Computed values

According to r²SCAN, ScMgOsSn (F-43m) has a formation energy of -0.13 eV/atom. At the r2SCAN+D4 level, I3Cl (P-1, No. 2) shows a volume of 40.0 Å³/atom. At the r²SCAN level, Ba2Cu2CdS4 (P-4m2) shows a volume of 22.3 Å³/atom. At the r2SCAN+rVV10 level, monoclinic Cr3S4 shows a formation energy of -1.03 eV/atom. When Cr3S4 (C2/m) is measured, the formation enthalpy is -599.2 kJ/mol (brezinaite, 298.15 K). At the r²SCAN level, CsMnCrTe2 (Cccm, No. 66) shows a net magnetic moment of 0.00 μB/atom. At the r²SCAN level, PtAuIn4 (P4/mmm, No. 123) shows a volume of 22.7 Å³/atom. At the r²SCAN level, KBa3CuO4 (I4mm, No. 107) shows a net magnetic moment of 0.00 μB/atom. At the r²SCAN level, LiPO2F2 (C2/m, No. 12) shows a formation energy of -2.71 eV/atom. According to PET-MAD, harmonic (on a structure that the potential relaxed and DFT didn't), claudetite II (As2O3) (P21/c) (element: O) has a lowest optical phonon at Γ (negative if imaginary) by a learned potential of 20 cm⁻¹, a highest phonon at Γ without the LO shift by a learned potential of 833 cm⁻¹, a lowest phonon among the waves that double the cell (negative if imaginary) by a learned potential of 12 cm⁻¹ and a top of the phonon spectrum by a learned potential of 835 cm⁻¹. As measured, it has a highest zone-centre phonon of 814 cm⁻¹ (Raman). At the r²SCAN level, B5P3S3 (Pmm2) shows a density of 2.88 g/cm³ and a cohesive energy of 4.98 eV/atom. At the r²SCAN level, La2Fe2Ga2C (C2/m, No. 12) shows a calculated band gap of 0.00 eV. According to r2SCAN+U, Cs9Ni8O17 (Imm2, No. 44) has a volume of 22.4 Å³/atom. According to r²SCAN, PtPb2 (I4/mmm) has a net magnetic moment of 0.00 μB/atom. At the r²SCAN level, Ba2ZnWO6 (R-3m) shows a volume of 13.9 Å³/atom. As measured, Ba2ZnWO6 (Fm-3m) has a volume of 13.37 Å³/atom (diffraction). According to r2SCAN+rVV10, ThI2Cl2 (I41md, No. 109) has a net magnetic moment of 0.00 μB/atom. At the r2SCAN+U level, LiAuCr2O4 (Cm, No. 8) shows a formation energy of -1.97 eV/atom.